Calculated properties

Within PBE, Ga replacing Ge (4-fold site) in ordered Sn0.5Ge2.5N4 [R-3m, no. 166] (20% Ga) is found to have a lattice constant a of 5.998 Å, a lattice constant c of 14.81 Å, a mean distance from the doped site to its 4 nearest neighbours of 1.972 Å and a change in volume per atom of 1.421 %.
hafnium cobalt boride (HfCoB) [P-62m, no. 189] was studied in PBEsol, where its density equals 12.00 g/cm³, its mean distance to the nearest neighbour equals 2.304 Å, its lattice constant a equals 6.010 Å, its lattice constant c equals 3.295 Å and its mean distance from Co to its 12 nearest neighbours equals 2.513 Å.
Within r²SCAN, Sb substituting for Si in Ca2Mg3Si [R-3m] (1 in 4) (remark: doubtful: it includes the strain energy of another functional's geometry) is found to have a substitution energy of -1.32 eV.
Within PBE+D3, Sb substituting for Sn in GeSiCSn [P3m1] (1 in 9) is found to have a density of states within about 0.4 eV of the Fermi level of 0.123 states/eV per atom.
Within PBEsol, Mg3ZnSe3S [Amm2, no. 38] is found to have a mean electronic relative permittivity of 7.325.
Within RPBE+D3(BJ), an isolated sheet of Sb2SeTe2 [R3m, no. 160] (1 layer) (remark: doubtful) is found to have an ionization energy of 4.84 eV.
η-TiNi3 [P63/mmc, no. 194] was studied in PBE, where its energy of formation equals -0.48 eV/atom. In the lab, TiNi3 (P63/mmc) shows a formation enthalpy of -175 kJ/mol (solution calorimetry in liquid Al).
The (110) surface of Cr2CoAl [F-43m] (8.1 Å film) was studied in PBEsol (remark: doubtful: it includes the strain energy of another functional's geometry), where its surface energy equals 2.72 J/m2.